Calculated properties

Q: What does r²SCAN+SOC give for HfZn2 [P-3m1]?
A: The mean atomic volume is 16.4 A^3/atom.
Experimentally, HfZn2 (Fd-3m) has a volume of 16.34 Å³/atom (diffraction).

Q: What does r²SCAN give for GaAl2Sc3N6 [P3m1]?
A: The mean atomic volume is 12.5 A^3/atom.

Q: What does PET-OMat-S (machine-learned potential) give for Cu2HgZrSe2Te2 [Fmm2] (+2% biaxial strain in the (100) plane) (remark: without LO-TO splitting)?
A: The ω_max(Γ) is 237 cm⁻¹.

Task: estimate the GW (G₀W₀@r²SCAN) result for Hf2GeN4 [P-3m1].
Answer: calculated direct band gap 1.405 eV

Task: estimate the r²SCAN+rVV10 result for SnC2N2S2 [P-1].
Answer: b lattice parameter 5.678 Å, lattice parameter c 10.23 Å, mass per unit volume 2.860 g cm⁻³ and average nearest-neighbor distance ⟨d_NN⟩ 1.445 Å
Experiment gives it b = 5.665 Å (single crystal, single-crystal X-ray diffraction, on the paper's own axes).

Q: What does DD-RSH-CAM give for Ga2Y3ScN6 [P3m1]?
A: The calculated energy band gap is 2.35 eV.

Task: estimate the optB86b-vdW result for alpha-VIr [Cmmm] (remark: doubtful: it includes the strain energy of another functional's geometry).
Answer: formation energy per atom -0.54 eV/atom

Task: estimate the r²SCAN result for MgCdZnO3 [P3m1] (at 10 GPa).
Answer: volume change -6.825 %

Q: What does GGA-PBEsol give for InNaTe2 [I-42d] (remark: without LO-TO splitting)?
A: The ω_max(Γ) is 172 cm⁻¹.

Task: estimate the LAK result for MgBaSi [P4/nmm].
Answer: calculated energy band gap 0.00 eV

Q: What does GGA-PBEsol give for RuCuAl [P4/nmm]?
A: The lowest zone-center optical phonon frequency (negative if imaginary) is 126.1 cm⁻¹.

Task: estimate the optB88-vdW result for Cd2Ca5Ba3 [P1].
Answer: N(E) within ~0.4 eV of E_F 1.200 states/eV per atom